Calculated properties

formula; space group; theory; remark; ω_max(Γ) [cm⁻¹]; experimental value
scheelite-type barium tungstate; I4_1/a; r2SCAN; without LO-TO splitting; 938; highest zone-centre phonon = 926 cm⁻¹ (scheelite, single crystal, 300 K, Raman scattering)
bismuth tetratitanate (Bi2Ti4O11); C2/c; HSE06; without LO-TO splitting; 908; -
aluminum oxide chloride (AlOCl); Pca2_1; r2SCAN+D4; without LO-TO splitting; 781; -
pyrite-type zinc disulfide; -; r2SCAN; without LO-TO splitting; 502; -
RbAgBi2O4; C2/m; r2SCAN; without LO-TO splitting; 575; -
Rb4WRe2O12; P-3; r2SCAN; without LO-TO splitting; 1009; -
Sr3As10P4; P2_1/c; r2SCAN+rVV10; without LO-TO splitting; 418; -
CaHAsO4; P1; r2SCAN; without LO-TO splitting; 2822; -
YTiTaO6; P21/c; r2SCAN; without LO-TO splitting; 864; -
BaTeF6; Fdd2; r2SCAN; without LO-TO splitting; 628; -
lithium strontium orthosilicate (Li2SrSiO4); P3_121; r2SCAN; without LO-TO splitting; 965; -
pyrochlore aluminum trifluoride; -; r2SCAN+rVV10; without LO-TO splitting; 654; -
CsNbMoO6; Ima2; HSE06; without LO-TO splitting; 985; -
wolframite InTaO4; P2/c; r2SCAN; without LO-TO splitting; 821; highest zone-centre phonon = 829 cm⁻¹ (powder, Raman scattering)
barium pyrosulfate (BaS2O7); C2; r2SCAN; without LO-TO splitting; 1309; -
LiPa3S8; Amm2; r2SCAN+rVV10; without LO-TO splitting; 397; -
bismuth oxysulfide (Bi2O2S); I4/mmm; r2SCAN+rVV10; without LO-TO splitting; 465; -
Rb2KInF6; Fm-3m; HSE06; without LO-TO splitting; 515; highest zone-centre phonon = 507 cm⁻¹ (Raman scattering)
lithium carbodiimide (Li2CN2); I4/mmm; r2SCAN+rVV10; without LO-TO splitting; 2060; highest zone-centre phonon = 2035 cm⁻¹ (powder, diffuse-reflectance FTIR)
strontium magnesium fluoride (SrMgF4); Cmc2_1; r2SCAN; without LO-TO splitting; 518; -
indium oxyhydroxide (InO(OH)); Pmn2_1; r2SCAN; without LO-TO splitting; 2579; -
Tl2MgF4; I4/mmm; r2SCAN; without LO-TO splitting; 462; -
HgSO4; Pmn21; r2SCAN+D4; without LO-TO splitting; 1134; -
CsTaB2O6; Cm; r2SCAN; without LO-TO splitting; 1379; -
chalcopyrite lithium indium telluride; -; r2SCAN+rVV10; without LO-TO splitting; 331; -
terbium disilicate (Tb2Si2O7); Pnma; r2SCAN; without LO-TO splitting; 1049; -
iodine bromide (IBr); Cmcm; r2SCAN+D4; without LO-TO splitting; 182; -
CsBi3S5; Pnma; r2SCAN+rVV10; without LO-TO splitting; 301; -
potassium lutetium sulfide (KLuS2); R-3m; r2SCAN+rVV10; without LO-TO splitting; 290; highest zone-centre phonon = 287 cm⁻¹ (single crystal, 300 K, Raman)
thortveitite (scandium disilicate); -; r2SCAN+rVV10; without LO-TO splitting; 1163; -
BiZr3F15; R3m; r2SCAN; without LO-TO splitting; 644; -
LiBH4; P63mc; r2SCAN; without LO-TO splitting; 2571; -